crystal; symmetry; case; functional; remark; result; experiment
CuSbS; C2/m; at 3 GPa; AM05; -; volume 19.1 Å³/atom; -
TiIrGa5; P4/mmm; -; DFT-PBEsol; -; lowest optical phonon at the zone centre (negative if imaginary) 91.94 cm⁻¹; -
tetragonal YRhAl5; P4/mmm; -; DFT-r2SCAN; -; "resistivity from phonons at 300 K (in the basal plane) 9.273 μΩ cm; resistivity from phonons at 300 K (along c) 19.74 μΩ cm; electron-phonon coupling constant λ 0.251; electrons' mean free path at 300 K 15.71 nm"; -
tetragonal Ni2As; P4/nmm; -; rev-vdW-DF2; -; computed band gap 0.00 eV; -
tetragonal Li2TlGaTe4; I-4; +1% strain applied along the [001] axis; DFT-PBEsol; doubtful; static dielectric constant 12.9; -
trigonal Pd2In3; P-3m1; -; DFT-HSE06; -; formation energy -0.66 eV/atom; formation enthalpy -285 kJ/mol (at 300 K, by direct drop calorimetry)
BaCaMgTe3; Cmcm; +3% biaxial strain in the (100) plane, other dimensions held; DFT-PBEsol; -; "lowest optical phonon at the zone centre (negative if imaginary) 23.73 cm⁻¹; mean electronic relative permittivity 6.496; long-wavelength refractive index (mean over directions) 2.549"; -
SrZn2O3; Immm; -; TASK; -; computed band gap 2.72 eV; -
tetragonal Y3Au2Ga; P4/mmm; -; DFT-PBEsol; -; "elastic constant C33 123.8 GPa; elastic constant C44 41.17 GPa; Poisson's ratio (Hill average) 0.319; longitudinal speed of sound in a polycrystal 3.840 km/s; transverse speed of sound in a polycrystal 1.979 km/s; elastic Debye temperature 234.5 K"; -
La2AlSn; Amm2; -; DFT-r2SCAN; -; "density of states within about 0.2 eV of the Fermi level 0.944 states/eV per atom; mean Fermi velocity 2.409 10⁵ m/s"; -
tetragonal RuPt2AgAl2; P-4m2; -; DFT-r2SCAN; -; resistivity at 300 K 27.2 μΩ cm; -
tetragonal AuPd; I4_1/amd; at the lattice parameters of PtPd; DFT (LDA); -; density of states within about 0.2 eV of the Fermi level 0.753 states/eV per atom; -